Calculated properties

the calcium tin fluoride CaSnF6 in Fm-3m was studied in PBEsol+D3(BJ)-ATM, where its computed band gap equals 5.70 eV. the magnesium hafnium fluoride MgHfF6 in Fm-3m was studied in r2SCAN0, where its computed band gap equals 10.97 eV. Within PBEsol+D3(BJ), the rubidium gold carbide RbAuC2 in P4/mmm is found to have a computed band gap of 1.91 eV. Within HSE06, C15 NbCr2 in Fd-3m (+1.5% biaxial strain in the (001) plane, other dimensions held) is found to have a computed band gap of 0.00 eV. CaYZn2Ga4 in Amm2 (on the lattice of CaYAu2Ga4) was studied in HSE06, where its computed band gap equals 0.00 eV. Ag2CaSrCl6 in R3 was studied in LDA, where its computed band gap equals 2.22 eV. alpha-GeTe in R3m was studied in PBE0, where its computed band gap equals 1.37 eV. In the lab, it shows an optical gap of 0.8 eV (crystalline, approximate absorption edge, probably Burstein-shifted above the true gap). Within HSE06, BaLaZn2Si2 in P-3m1 is found to have a computed band gap of 0.00 eV. Within M06-HF, CdGa2SiO6 in P-3m1 is found to have a computed band gap of 9.77 eV. Within LDA, α-Ti in P63/mmc (+2% uniaxial strain along [0001]) is found to have a computed band gap of 0.00 eV. In the lab, unstrained Ti (P63/mmc) shows a band gap of 0 eV (a metal, no gap). Within GW (G0W0 from r2SCAN), beta-Ga2O3 (+2% [010] uniaxial strain, lateral dimensions fixed) is found to have a computed band gap of 4.33 eV. Experiment gives unstrained Ga2O3 (C2/m) a band gap of 4.9 eV (direct). Within HISS, B1 InAs is found to have a computed band gap of 0.00 eV. In the lab, InAs (sphalerite, F-43m) shows a band gap of 0.36 eV (at Γ). Within evGW0@r2SCAN, CdSiP2 in I-42d (0.5 GPa) is found to have a computed band gap of 1.92 eV. In experiments on CdSiP2 (I-42d) at ambient pressure, the band gap is 2.2 eV. Tl2HSeBr in P2_1/m (under biaxial strain of -1.2% in the (001) plane) was studied in GAM, where its computed band gap equals 1.59 eV. Within revTPSS, wolframite InTaO4 (under biaxial strain of +0.5% in the (001) plane) is found to have a computed band gap of 3.79 eV. Y2CS in R3m (under biaxial strain of -2.25% in the (11-20) plane) was studied in GLLB-SC, where its computed band gap equals 1.21 eV.